DFT results

With HSE06, we obtain for a selenium vacancy defect (Vac_Se) in 2H-MoSe2 in P63/mmc, no. 194 a ZPL position for hole capture by a center of charge -1 of 0.83 eV, an E_rel (h⁺ capture at q = -1) of 0.08 eV, an Eem (radiative h⁺ capture, initial charge -1) of 0.75 eV and an emission bandwidth at room temperature for hole capture by a center of charge -1 of 0.15 eV.
Calculations on the (110) surface of antiperovskite Ti3InC in Pm-3m (ending in half a plane of Ti over TiInC) with r2SCAN yield a surface energy of 2.49 J m⁻².
Calculations on a magnesium atom occupying an yttrium lattice site (Mg_Y) in h-InO3Y (site 2a at 0 0 0) with r2SCAN with HSE06 band edges yield a (2+/+) level relative to the valence band maximum of 0.77 eV, a (2+/+) level's depth below the conduction band minimum of 2.80 eV, a (0/-) level relative to the valence band maximum of 1.17 eV and a (0/-) level's depth below the conduction band minimum of 2.39 eV.
With r2SCAN with HSE06 band edges, we obtain for Y on Al's site in YAlO3 in Pnma (remark: further charges may be stable) a full width at half maximum of the emission band at room temperature for electron capture at charge +1 of 0.78 eV.
Calculations on the (110) surface of Ba3P2 in I-42d (ending in half a plane of Ba over Ba2P2, P, Ba, 2 P, Ba, P, Ba2P2, 6 Ba and Ba2P2, from the bulk band edges) with r2SCAN+rVV10 yield a valence band maximum below the vacuum level of 2.60 eV.
Calculations on the (11-20) surface plane of CrF6Mo in R-3, no. 148 (F termination above F and F, from the bulk band edges) with r2SCAN+U yield a CBM depth below vacuum of 4.30 eV.
With PBE0, we obtain for the magnesium–germanium complex (Mg_Al–Ge_Al) in corundum (Al2O3) a (+/0) level relative to the valence band maximum of 0.57 eV and a (0/2-) level relative to the valence band maximum of 6.47 eV.
With r2SCAN+U, we obtain for the (001) surface of SrFe2(P2O7)2 in P-1 (ending in half a plane of SrFe over O, from the bulk band edges) a valence band maximum below the vacuum level of 6.44 eV.
Measurements on AgAlSe2 (I-42d) find a volume of 23.83 Å³/atom (diffraction). With r2SCAN, we obtain for chalcopyrite AgAlSe2 a mean atomic volume of 24.6 Å³/atom.
With r2SCAN+rVV10 with HSE06 band edges, we obtain for a titanium vacancy defect (Vac_Ti) in Ba4Sb4Ti in P42/nmc, no. 137 (in the growth that favours it most) (remark: further charges may be stable) a defect formation energy at the valence band maximum (q = -4) of 4.52 eV.
With r2SCAN with HSE06 band edges, we obtain for a copper interstitial (Cu_i) in beta-BH4Na in P42/nmc, no. 137 (remark: further charges may be stable) a (3+/2+) level relative to the valence band maximum of 0.72 eV, a (3+/2+) level's depth below the conduction band minimum of 6.89 eV, a (2+/+) level relative to the valence band maximum of 0.94 eV, a (2+/+) level's depth below the conduction band minimum of 6.68 eV, a (+/-) level relative to the valence band maximum of 6.06 eV and a (+/-) level's depth below the conduction band minimum of 1.56 eV.
With HSE06, we obtain for C on O's site next to Ge on Zr's site in monoclinic ZrO2 in P21/c (remark: the host may rearrange around C_O(+4)) a pairing energy for C_O^{4+} + Ge_Zr^{0} → (C_O–Ge_Zr)^{4+} (> 0 is attractive) of 2.40 eV.
Calculations on Be on C's site next to Sn on C's site in C in Fd-3m with HSE06 yield a pairing energy for Be_C^{+} + Sn_C^{0} → (Be_C–Sn_C)^{+} (> 0 is attractive) of 6.06 eV, a pairing energy for Be_C^{0} + Sn_C^{0} → (Be_C–Sn_C)^{0} (> 0 is attractive) of 5.70 eV, a pairing energy for Be_C^{-} + Sn_C^{0} → (Be_C–Sn_C)^{-} (> 0 is attractive) of 1.88 eV and a pairing energy for Be_C^{2-} + Sn_C^{0} → (Be_C–Sn_C)^{2-} (> 0 is attractive) of -1.15 eV.
Calculations on a random solid solution of YV0.75Al0.25O3 in Pnma, no. 62 with r2SCAN+U yield an average magnitude of the local V spin moment (atomic spheres) of 1.51 Bohr magnetons.
Calculations on the (100) surface plane of GdNaO2 in I41/amd, no. 141 (GdNaO2 termination above GdNaO2) with r2SCAN yield a displacement of surface sodium atoms away from the middle of the slab of 0.10 Å, a displacement of surface gadolinium atoms away from the middle of the slab of -0.10 Å and a displacement of surface oxygen atoms away from the middle of the slab of -0.04 Å.
With r2SCAN, we obtain for the (001) surface plane of BaF3 in Pmmn, no. 59 (2 F termination above Ba) a displacement of surface fluorine atoms away from the middle of the slab of 0.00 Å.